Formula, Space group, System, experiment, Theory, Result
cubic aluminum antimonide, -, -, "density = 4.26 g/cm³ (300 K), a = 6.14 Å (300 K)", GGA-PBE, D_calc 4.097 g/cm³; ⟨d_NN⟩ 2.695 Å; lattice constant a 6.224 Å; avg. NN distance at the Al site (4 neighbors) 2.695 Å
Al2YInN4, P-42m, -, -, GGA-PBEsol, D_calc 4.901 g/cm³; ⟨d_NN⟩ 1.996 Å; lattice constant a 4.675 Å; lattice constant c 4.864 Å; avg. NN distance at the Y site (4 neighbors) 2.198 Å
Ge2TeS, P4/mmm, -, -, r²SCAN, D_calc 5.415 g/cm³; ⟨d_NN⟩ 2.859 Å; lattice constant a 4.044 Å; lattice constant c 5.718 Å; avg. NN distance at the Ge site (6 neighbors) 2.859 Å
Al3YB2N6, P3m1, -, -, GGA-PBEsol, D_calc 3.657 g/cm³; ⟨d_NN⟩ 1.850 Å; lattice constant a 2.799 Å; lattice constant c 18.44 Å; avg. NN distance at the B site (6 neighbors) 2.207 Å
Pd2CoNi, P3m1, -, -, GGA-PBEsol, D_calc 10.75 g/cm³; ⟨d_NN⟩ 2.496 Å; lattice constant a 2.649 Å; lattice constant c 8.399 Å; avg. NN distance at the Pd site (12 neighbors) 2.676 Å
Ge3C, P-4m2, -, -, GGA-PBEsol, D_calc 5.654 g/cm³; ⟨d_NN⟩ 2.191 Å; lattice constant a 3.622 Å; lattice constant c 10.29 Å; avg. NN distance at the C site (4 neighbors) 2.090 Å
TaNbMoSi6, P2221, P2221 order with 0% unlike pairs, -, GGA-PBEsol, D_calc 7.088 g/cm³; ⟨d_NN⟩ 2.554 Å; lattice constant a 6.541 Å; length of lattice vector b 8.156 Å; lattice constant c 4.729 Å
GaIn2Sb2P, Imm2, -, -, GGA-PBEsol, D_calc 5.412 g/cm³; ⟨d_NN⟩ 2.627 Å; lattice constant a 4.345 Å; length of lattice vector b 4.385 Å; lattice constant c 18.48 Å; avg. NN distance at the P site (4 neighbors) 2.542 Å
NaSbS3, R3c, -, -, GGA-PBEsol, D_calc 3.567 g/cm³; ⟨d_NN⟩ 2.511 Å; lattice constant a 6.753 Å; lattice constant c 17.04 Å; avg. NN distance at the Sb site (6 neighbors) 2.569 Å
Ga3AsSb2, I-4m2, -, -, LDA, D_calc 5.649 g/cm³; ⟨d_NN⟩ 2.542 Å; lattice constant a 4.189 Å; lattice constant c 17.68 Å; avg. NN distance at the Ga site (4 neighbors) 2.562 Å
yttrium trialuminide (YAl3), Fm-3m, -, YAl3 (phase not stated): density = 3.613 g/cm³ (X-ray density), GGA-PBE, D_calc 3.516 g/cm³; ⟨d_NN⟩ 2.965 Å; lattice constant a 6.846 Å; avg. NN distance at the Al site (8 neighbors) 2.965 Å
strontium hafnate (SrHfO3), Imma, -, SrHfO3 (perovskite): density = 7.74 g/cm³ (from unit-cell volume), GGA-PBE, D_calc 7.428 g/cm³; ⟨d_NN⟩ 2.184 Å; lattice constant a 5.846 Å; length of lattice vector b 8.209 Å; lattice constant c 5.853 Å; minimum distance from Hf to any other atom 2.097 Å
sodium disulfide (NaS), F-43m, -, "NaS (α, Na2O2 type, P-62m): density = 2.01 g/cm³", GGA-PBE, D_calc 1.433 g/cm³; ⟨d_NN⟩ 2.747 Å; lattice constant a 6.343 Å; minimum distance from Na to any other atom 2.747 Å
K2Si3C, R32, -, -, GGA-PBE, D_calc 1.702 g/cm³; ⟨d_NN⟩ 2.352 Å; lattice constant a 8.681 Å; lattice constant c 15.65 Å; K-site bond distance averaged over the first neighbor shell 3.823 Å
NiRuSi4, P4/mmm, -, -, GGA-PBEsol, D_calc 5.429 g/cm³; ⟨d_NN⟩ 2.354 Å; lattice constant a 3.841 Å; lattice constant c 5.642 Å; avg. NN distance at the Ru site (8 neighbors) 2.429 Å
Lu2MgC2, P-3m1, -, -, GGA-PBE, D_calc 8.632 g/cm³; ⟨d_NN⟩ 2.459 Å; lattice constant a 4.141 Å; lattice constant c 5.160 Å; avg. NN distance at the Lu site (4 neighbors) 2.437 Å
AlNi2Mn, Fm-3m, under uniaxial strain of +3% in the [001] direction, -, GGA-PBEsol, D_calc 7.093 g/cm³; ⟨d_NN⟩ 2.476 Å; minimum first-shell coordination distance d_min of Al 2.476 Å; maximum first-shell bond length around aluminum 2.476 Å; average lateral strain -1.383 %
ZnMn3Te4, P-43m, -, -, r²SCAN, D_calc 4.900 g/cm³; ⟨d_NN⟩ 2.702 Å; lattice constant a 6.308 Å; avg. NN distance at the Mn site (4 neighbors) 2.752 Å
CrTa3O8, Immm, -, -, GGA-PBE, D_calc 8.644 g/cm³; ⟨d_NN⟩ 2.011 Å; lattice constant a 5.966 Å; length of lattice vector b 6.768 Å; lattice constant c 6.878 Å; avg. NN distance at the Ta site (6 neighbors) 2.041 Å
MnCuP, Pnma, -, -, LDA, D_calc 7.562 g/cm³; ⟨d_NN⟩ 2.203 Å; length of lattice vector b 3.353 Å; lattice constant c 6.852 Å; avg. NN distance at the Cu site (12 neighbors) 2.508 Å
hcp Ag, P63/mmc, started as hcp, "a = 2.93, c = 4.79 Å (diffraction); Ag (cubic close-packed, Fm-3m): density = 10.5 g/cm³", GGA-PBEsol, D_calc 10.75 g/cm³; ⟨d_NN⟩ 2.867 Å; lattice constant a 2.867 Å; lattice constant c 4.684 Å; minimum distance from Ag to any other atom 2.867 Å
MgTl2C2, P-3m1, -, -, GGA-PBE, D_calc 8.668 g/cm³; ⟨d_NN⟩ 2.390 Å; lattice constant a 3.711 Å; avg. NN distance at the Tl site (4 neighbors) 2.555 Å
β-strontium bromide, -, -, SrBr2 (P4/n): density = 4.21 g/cm³, GGA-PBEsol, D_calc 4.200 g/cm³; ⟨d_NN⟩ 3.167 Å; lattice constant a 7.314 Å; avg. NN distance at the Br site (4 neighbors) 3.167 Å
Zn4InAs3, P4/mmm, -, -, GGA-PBEsol, D_calc 6.166 g/cm³; ⟨d_NN⟩ 2.626 Å; lattice constant a 4.034 Å; lattice constant c 9.948 Å; avg. NN distance at the In site (20 neighbors) 3.706 Å